Computed values

| Crystal | Space group | Theory | Result | experiment |
|---|---|---|---|---|
| MnPt₂Se₆ | C2/m | r2SCAN+rVV10 | heat of formation -0.50 eV per atom | - |
| K₂Cu₅(OH)₄Cl₈·2H₂O | Pc | DFT-r2SCAN | VB effective density of states at 300 K 2.7e+20 cm⁻³; splitting between the top valence band and the next same-spin band 0.00 eV; absolute VBM↑–VBM↓ separation 0.02 eV | - |
| FeMn₂Sn | Imm2 | DFT-r2SCAN | heat of formation 0.01 eV per atom | - |
| CuGaSc₂ | Fm3̄m | DFT-r2SCAN | average volume per atom 17.9 A^3/atom | - |
| IrO₈Pt₃ | P6₃mc | DFT-r2SCAN | Néel temperature TN 53 K; mean-field transition temperature TMF 68 K; Weiss constant θ -25 K; bandwidth of spin-wave excitations 41 meV; speed of the fastest magnons 16 km s⁻¹ | - |
| Cu₄SSe₂Te | I4̄ | DFT-r2SCAN | reflectance at 450 nm 18 %; reflectance at 550 nm 77 %; reflectance at 633 nm 84 %; reflectance at 650 nm 85 % | - |
| B2 TmZn | - | DFT-r2SCAN | average volume per atom 21.3 A^3/atom | volume = 21.70 Å³/atom (diffraction) |
| RhRu₅Ti₆ | Immm | DFT-r2SCAN | shortest Ti–Ru bond length 2.64 Å; shortest Ti–Rh bond length 2.67 Å | - |